Within r2SCAN, the (110) face of zinc-blende CSi (12.3 Å film, hydrogen-capped) is found to have a calculated energy gap of 2.19 eV. Experiment gives bulk CSi (3C, F-43m) a band gap of 2.2 eV (bulk).

Se₄SnZr in P2/m was studied in LDA (VWN), where its calculated energy gap equals 0.00 eV.

Within LAK, F₃LiNa₂ in P3̄m1 is found to have a calculated energy gap of 7.21 eV.

A sheet of 2H-TaS2 in P63/mmc (4 layers) was studied in SCAN, where its calculated energy gap equals 0.00 eV.

Within r2SCAN, a (100) film of TiIrSi2 (about 8 Å thick (on the ordered crystal's own axes)) is found to have a calculated energy gap of 0.00 eV.

The (001) face of Ga₄Ni₃ in C2/m (4.6 Å film) was studied in PBE, where its calculated energy gap equals 0.00 eV.

O₄TaTi in P2₁/c was studied in r²SCAN+D3(BJ)-ATM, where its calculated energy gap equals 0.00 eV.

The (101̄1) face of AlGaO₃ in R3̄ (8.1 Å film) was studied in optB88-vdW, where its calculated energy gap equals 2.78 eV. Measurements on AlGaO3 (alloy, R-3c) find a band gap of 6.45 eV (film, XPS energy-loss onset).

An atomically thin sheet of Br₃ClMg₂ in P2/m (2 layers) was studied in HSE06@PBE, where its calculated energy gap equals 5.96 eV.

Within r2SCAN, the (001) face of FeGa₃ in P4₂/mnm (9.9 Å film) (remark: doubtful) is found to have a calculated energy gap of 0.00 eV.

A sheet of Ge2SSe in P21/m (1 layer) was studied in rev-vdW-DF2, where its calculated energy gap equals 1.31 eV. In the lab, bulk Ge2SSe (alloy, Pnma) shows a band gap of 1.28 eV (optical absorption).

The (111) surface of TiGa3 in Pm-3m (11.4 Å film) was studied in LDA, where its calculated energy gap equals 0.00 eV. Experiment gives bulk TiGa3 (tetragonal, I4/mmm) a band gap of 0 eV (a metal, no gap).

Within GLLB-SC, the (0001) face of 2H-Si (12.7 Å film, hydrogen-capped) is found to have a calculated energy gap of 1.29 eV. Experiment gives bulk Si (4-layer polytype, P63/mmc) a band gap of 1.2 eV (optical transmission).

Within HSE03, the (110) face of N₅Ti₃VZr in I4mm (6.5 Å film) is found to have a calculated energy gap of 0.00 eV.

GeSi5 in C2/m was studied in PBE0@PBE, where its calculated energy gap equals 1.71 eV.

Within r²SCAN+D3(BJ), paraguanajuatite (Bi₂Se₃) is found to have a calculated energy gap of 0.40 eV. Experiment gives it a band gap of 0.22 eV (rhombohedral tetradymite, 10 K, luminescence).